With r²SCAN, we obtain for the neutral point defect V_Ga (site 2 of 2) in ordered In0.125Ga0.75Al0.125N (space group P-4m2) (32-atom cell, from the pure elements) a defect formation energy of 7.18 eV.
With r2SCAN+rVV10, we obtain for the (100) surface of Ag2HgSI2 (space group Cmc21) (6.8 Å film) an ionization energy of 6.13 eV.
Calculations on the (001) Co8Al surface (space group I4/mmm) (3.5 Å film) with HSE06 (remark: doubtful: the cells may be in different spin or electronic states, so their differences needn't come from the stated change) yield a density of states within about 0.2 eV of the Fermi level of 0.161 states/eV per atom, a spin polarisation near the Fermi level of 84.53 % and a largest spin moment on one atom of 2.192 μB.
Calculations on the neutral point defect Fe_Si in Sc2FeSiSn (space group C2/m) (30-atom cell) with r²SCAN (remark: doubtful) yield a density of states within about 0.4 eV of the Fermi level of 0.614 states/eV per atom, a spin polarisation near the Fermi level of -19.16 %, a net spin moment of the cell of 6.675 μB and a largest spin moment on one atom of 2.268 μB.
With HSE06, we obtain for B19 VPt (space group Pmma) a volume of 13.8 Å³/atom. Experimentally, VPt (P4/mmm) has a volume of 14.08 Å³/atom (diffraction).
Calculations on the point defect Ge_Ti in C15 TiCo2 (space group Fd-3m) (1 in 8) with LDA (remark: doubtful) yield a substitution energy of 0.83 eV.
With r2SCAN+SOC, we obtain for the neutral point defect Pt_i in CaPt2GeSi (space group P4/nmm) (30-atom cell) a density of states within about 0.4 eV of the Fermi level of 0.375 states/eV per atom.
Calculations on the point defect Sr_Cs in Cs2Hg3I8 (space group P1) (1 in 4) with HSE06 (remark: doubtful: it includes the strain energy of another functional's geometry) yield a substitution energy of -0.09 eV.
With PBEsol, we obtain for Pt2AgCu4 (space group R3m) a lowest optical phonon at the zone centre (negative if imaginary) of 36.41 cm⁻¹.
Calculations on Mo substituting for Hf in Hf2MnCo3 (space group P63/mmc) (1 in 12) with PBEsol (remark: not the ground state) yield a density of states within about 0.4 eV of the Fermi level of 1.204 states/eV per atom, a spin polarisation near the Fermi level of 1.82 %, a net spin moment of the cell of 2.578 μB and a largest spin moment on one atom of 0.723 μB.
Calculations on the (100) Ge9C surface (space group Imm2) (5.8 Å film) with HSE06 (remark: doubtful: it includes the strain energy of another functional's geometry) yield a surface energy of 1.02 J/m2.
Calculations on ScMn2Ga4 (space group I4/mmm) with r²SCAN yield a density of states within about 0.4 eV of the Fermi level of 0.511 states/eV per atom, a spin polarisation near the Fermi level of -11.52 % and a largest spin moment on one atom of 2.966 μB.
Calculations on C substituting for N (site 1 of 4) in TiNbW4N6 (space group Pmm2) (1 in 12) with r²SCAN yield a lattice constant a of 2.885 Å, a lattice constant b of 8.525 Å, a lattice constant c of 4.992 Å, a mean distance from the doped site to its 6 nearest neighbours of 2.179 Å and a change in volume per atom of 0.337 %.
With r²SCAN, we obtain for Pb substituting for In (next to 1 P and 3 S) in In5P3S3 (space group Pm) (1 in 15) a substitution energy of 1.55 eV.
With PBEsol, we obtain for Li4CuCl5 (space group R3m) a shear modulus (Hill average) of 8.77 GPa, a Young's modulus (Hill average) of 24.03 GPa, an elastic constant C11 of 47.72 GPa and an elastic constant C12 of 26.51 GPa.
With HSE06, we obtain for Zr3ScIr6In4 (space group Pm) (remark: doubtful: it includes the strain energy of another functional's geometry) an energy of formation of -0.79 eV/atom.